Calculated properties

At the GGA-PBEsol level, Sr2NbSnO6 (space group P4/mmm) shows an average volume per atom of 13 A^3/atom. At the GGA-PBEsol level, Nb3CrC2 (space group #8) shows an average volume per atom of 13 A^3/atom. According to LDA, greenockite (CdS) has an average volume per atom of 24 A^3/atom. When CdS (P63mc) is measured, the volume is 25.12 Å³/atom (diffraction). At the PET-OMat-S (machine-learned potential) level, HfTiNb2N4 (space group #10) (-1% uniaxial strain along [010]) shows an average volume per atom of 11 A^3/atom.